Computed values

In4Ga3Sb3As4 (R3m) | PET-OMAD-S (machine-learned potential) (remark: without LO-TO splitting) | highest zone-center phonon 245 cm⁻¹
ordered SrTe0.25Se0.75 (No. 47) | DFT-PBEsol (remark: without LO-TO splitting) | highest zone-center phonon 168 cm⁻¹
quaternary Heusler CrFeCoGe | DFT-PBEsol (remark: without LO-TO splitting) | highest zone-center phonon 260 cm⁻¹
LaRu2Si2N (No. 139), [110] axis strained uniaxially by -1.5% | DFT-PBEsol (remark: without LO-TO splitting) | highest zone-center phonon 978 cm⁻¹
Zn2GeO4 (No. 74) | SevenNet-l3i5+D3(BJ) (machine-learned potential) (remark: without LO-TO splitting) | highest zone-center phonon 660 cm⁻¹; vs experimental value: Zn2GeO4 (R-3): highest zone-centre phonon = 802 cm⁻¹ (micro-Raman)
Sn2Hg4Se5Te (No. 156) | DFT-PBEsol (remark: without LO-TO splitting) | highest zone-center phonon 180 cm⁻¹
YGaTe3 (No. 36) | PET-OMat-S+D3(BJ) (machine-learned potential) (remark: without LO-TO splitting) | highest zone-center phonon 216 cm⁻¹
TiIrPtNi (Pmmm) | DFT-PBEsol (remark: without LO-TO splitting) | highest zone-center phonon 234 cm⁻¹
CaZnGa3 (No. 119) | DFT-r2SCAN (remark: without LO-TO splitting) | highest zone-center phonon 245 cm⁻¹
SrMgC2O6 (No. 148) | DFT-r2SCAN (remark: without LO-TO splitting) | highest zone-center phonon 1454 cm⁻¹
TeBiBr (No. 156) | rev-vdW-DF2 (remark: without LO-TO splitting) | highest zone-center phonon 156 cm⁻¹; vs experimental value: highest zone-centre phonon = 152 cm⁻¹ (ambient-pressure layered phase, BiTeI type, single crystal, 300 K, Raman spectroscopy)
KMgSb (No. 129) | DFT-PBEsol (remark: without LO-TO splitting) | highest zone-center phonon 266 cm⁻¹
HfNi5 (Cmmm), on the lattice of HfPd5 | DFT-PBEsol (remark: without LO-TO splitting) | highest zone-center phonon 134 cm⁻¹
HfCoNiSi3 (R3m), at 2 GPa | DFT-PBEsol (remark: without LO-TO splitting) | highest zone-center phonon 354 cm⁻¹
hexagonal Sb2Te, +1% (0001) biaxial strain | rVV10 (remark: without LO-TO splitting) | highest zone-center phonon 159 cm⁻¹; vs experimental value: Sb2Te (P-3m1): highest zone-centre phonon = 162 cm⁻¹ (film, Raman at room temperature)
Pb4CdSTe4 (R3m), +1.2% shear strain between [11-20] and [1-100] | DFT-r2SCAN (remark: without LO-TO splitting) | highest zone-center phonon 189 cm⁻¹